Computed values

1. the reaction CH2NC(CH3)NC* + O* → CHNC(CH3)NC* + OH* on Co(0001): optB88-vdW//rev-vdW-DF2 (remark: the same calculation in rev-vdW-DF2 missed its lab check) activation barrier from the separately adsorbed reactants 1.08 eV
2. Ni2CaSi2 (I4/mmm): RPBE lattice constant a 4.0336 Å, lattice constant c 9.7532 Å; vs measured: a = 3.987, c = 9.672 Å (diffraction)